Simulation summary

Compound  Space group  Case  Functional  Remark  Result  measured
cesium auride (CsAu)  Pm3̄m, #221  -  LAK  -  average volume per atom 42.2 Å³ per atom  volume = 38.71 Å³/atom (diffraction)
GaB₄N₅  R3m, #160  +2% biaxial strain parallel to (101̄0)  optB88-vdW  -  calculated direct band gap 2.539 eV  -
ordered Cd₀.₂Mg₀.₈S₀.₂Se₀.₈  Imm2, #44  -  GGA-PBEsol  without LO-TO splitting  ω_max(Γ) 341 cm-1  -
MoW₆  Fmmm, #69  -0.75% [010] uniaxial strain  EAM (force field)  -  average volume per atom 15.8 Å³ per atom  -
ZnPbTe₂  P6̄m2, #187  -  PBE+D3(BJ)  -  orientationally averaged effective hole mass (harmonic average) 0.452 m_0  -
L12 Pd₃Sc  -  using the LuPd₃ cell parameters  GGA-PBEsol  -  bulk modulus 125 GPa  -
Ti2SeTe3  P3m1  on the lattice of Mo2SeTe3  HSE  -  calculated energy gap 0.00 eV  -
TaRu2Al  P4/mmm  +5.4% shear strain between [100] and [001]  GGA-PBE  -  lowest optical-branch frequency at the BZ center (negative for an imaginary mode) 132.7 cm-1  -
GaNi₂  P6₃/mmc, #194  -  GGA-PBEsol  doubtful  electronic DOS in a window of about ±0.2 eV centered on the Fermi energy 0.481 states/eV per atom  -
Pt₂GdGe  Pnma, #62  -  PBE+U  -  largest single-site spin moment (m_max) 6.900 μ_B  -
WNi  R3̄m, #166  -  GGA-PBE  -  elastic stiffness c44 81.56 GPa  -
titanium nitride (TiN)  -  using the HfN cell parameters  RPBE  without LO-TO splitting  ω_max(Γ) 267 cm-1  -
SnZrPb₂O₆  Pmm2, #25  +3.6% biaxial (010) strain at constant perpendicular cell length  GGA-PBEsol  -  effective mass of electrons 0.52 m_0  -
Ca2Br3Cl  Pm  +2.4% uniaxial strain along [001]  GGA-PBEsol  doubtful  orientationally averaged effective hole mass (harmonic average) 1.578 m_0  -
chalcopyrite magnesium silicon phosphide  -  +0.8% [001] uniaxial strain  MACE-MPA-0 (machine-learned potential)  -  average volume per atom 21.2 Å³ per atom  unstrained MgSiP2 (I-42d): volume = 20.65 Å³/atom (diffraction)
Ti₄C₃N  R3̄m, #166  -3% biaxial strain parallel to (0001)  GGA-PBE  -  calculated energy gap 0.00 eV  -
Ge3C  P3m1  +1.2% biaxial strain in the (10-10) plane  RPBE  -  calculated energy gap 0.00 eV  -
Hg₂BaSi₂Te₇  Pc, #7  -  r²SCAN  doubtful: it includes the strain energy of another functional's geometry  formation enthalpy -0.38 eV/atom  -
ordered In₀.₅Ga₀.₅Se  -  sheet, -0.8% in-plane uniaxial strain perpendicular to the shortest lattice vector  GGA-PBE  -  calculated direct band gap 1.571 eV  -
Ga₅BAs₆  P3m1, #156  -1.5% biaxial strain parallel to (101̄0)  GGA-PBEsol  -  direction-averaged in-plane stress σip (positive for tension) -2.413 GPa  -
Ba2FeCrF9  P21  -  r²SCAN  -  magnetization M 0.54 μ_B/atom  -
stannite-type CZTSe  -  +1.5% biaxial strain parallel to (100)  r²SCAN  -  average volume per atom 23.4 Å³ per atom  unstrained Cu2ZnSnSe4 (I-42m): volume = 22.93 Å³/atom (diffraction)
In2GaS3  Immm  -  r²SCAN  -  density 5.137 g/cm3; average nearest-neighbor distance 2.714 angstrom; lattice parameter a 3.852 angstrom; lattice constant b 5.663 angstrom; c-axis length 11.72 angstrom; mean bond length between the S site and its 6 nearest neighbours 2.774 angstrom  -
Li₂H₆SeSO₁₀  P1, #1  -  MACE-MPA-0 (machine-learned potential)  -  average volume per atom 10.8 Å³ per atom  -
Ga₂InPAs₂  Imm2, #44  -3% biaxial strain parallel to (001)  GGA-PBEsol  -  lattice parameter a 3.916 angstrom; lattice constant b 3.932 angstrom; c-axis length 17.74 angstrom; density 5.290 g/cm3; average nearest-neighbor distance 2.421 angstrom; shortest bond length from Ga to its first coordination sphere 2.364 angstrom  -
TlEuMg  Pnma, #62  -  PBE+U  -  lattice parameter a 8.183 angstrom; lattice constant b 4.985 angstrom; c-axis length 8.910 angstrom  -
CdCu₂  P6₃/mmc, #194  -1% [112̄0] uniaxial strain  GGA-PBEsol  -  ⟨ε⊥⟩ 0.380 %  -
NiFe₃B₂  Cmcm, #63  +1% biaxial strain parallel to (001)  r²SCAN  -  lattice parameter a 7.181 angstrom; lattice constant b 7.338 angstrom; c-axis length 4.148 angstrom; density 7.532 g/cm3; average nearest-neighbor distance 2.139 angstrom; shortest bond length from Fe to its first coordination sphere 2.180 angstrom  -
CdPbSe₂  P3m1, #156  -  GGA-PBE  -  effective mass of electrons 0.34 m_0  -
ordered Sc₀.₅In₀.₂₅Al₀.₂₅N  R3̄m, #166  +1% [0001] uniaxial strain  GGA-PBEsol  -  E_strained − E_unstrained 1.229 meV/atom; uniaxial stress (tension positive) 3.845 GPa  -
ordered In₀.₂₅Ga₀.₇₅Se  P3m1, #156  -1.5% biaxial strain parallel to (0001)  SevenNet-l3i5+D3(BJ) (machine-learned potential)  without LO-TO splitting  ω_max(Γ) 285 cm-1  -
CuBa₂Se₃  P6̄, #174  -  PW91  -  formation enthalpy -1.13 eV/atom  -